PBEsol run on Ba2YNbO6 (Fm-3m), +0.8% biaxial strain in the (001) plane (remark: doubtful) finished: harmonic average of the effective mass of holes over crystal directions = 1.418 m_0
r2SCAN+rVV10 run on Y3Lu3Ta2O14 (No. 5), +2.4% shear strain between [010] and [001] finished: harmonic average of the effective mass of holes over crystal directions = 1.778 m_0
LDA run on B2O3-I, +1.5% uniaxial strain along [0001] (remark: doubtful) finished: harmonic average of the effective mass of holes over crystal directions = 3.392 m_0
PBEsol run on KMgBiI6 (P312), at 3 GPa (remark: doubtful) finished: harmonic average of the effective mass of holes over crystal directions = 0.971 m_0
PBEsol run on FeSi2 (No. 64), +1.5% biaxial strain in the (100) plane finished: harmonic average of the effective mass of holes over crystal directions = 0.258 m_0, energy difference ΔE with respect to the unstrained lattice = 7.872 meV atom⁻¹, average in-plane stress (tensile positive) = 6.725 GPa [observed: unstrained FeSi2 (Cmce): hole mass 0.9 m_e (multi-band fit to Udono's measured conductivity)]
LDA run on Ga4Al3As7 (No. 146), at 2 GPa (remark: doubtful: the result may owe much to the strain of another method's geometry) finished: harmonic average of the effective mass of holes over crystal directions = 0.151 m_0
r2SCAN run on CoAsO4 (No. 30) (remark: doubtful) finished: harmonic average of the effective mass of holes over crystal directions = 2.770 m_0
SCAN+rVV10 run on Cu2ZnZrSe4 (No. 121) (remark: doubtful) finished: harmonic average of the effective mass of holes over crystal directions = 1.891 m_0
rev-vdW-DF2 run on 3R-WS2, +3% shear strain between [1-100] and [11-20] finished: harmonic average of the effective mass of holes over crystal directions = 0.677 m_0, energy difference ΔE with respect to the unstrained lattice = 4.751 meV atom⁻¹, σ_shear = 2.818 GPa [observed: WS2 (single layer, P63/mmc): hole mass 0.4 m_e (monolayer, film, 110 K, ARPES)]
r2SCAN run on SbNO2Cl6 (No. 65) (remark: doubtful) finished: harmonic average of the effective mass of holes over crystal directions = 1.679 m_0
r2SCAN+SOC run on InGaAl5As7 (No. 160) finished: harmonic average of the effective mass of holes over crystal directions = 0.275 m_0
r2SCAN run on Ga4B3N6P (No. 160) finished: harmonic average of the effective mass of holes over crystal directions = 0.387 m_0